Ge1 Pt1 Te1 [#31]
functional: r2SCAN+rVV10
cell volume per atom: 21.4 Å³/atom

Nb1 O4 Ru1 [#7]
functional: r2SCAN meta-GGA
E_form: -1.92 eV atom⁻¹

K3 P7 [#160]
functional: HSEsol
net magnetization: 0.00 μ_B/atom

LaZn2 [P6/mmm]
functional: r2SCAN meta-GGA
E_form: -0.37 eV atom⁻¹
experimental value: LaZn2 (Imma): formation enthalpy -101.1 kJ/mol (powder, 298 K, solution calorimetry in liquid tin)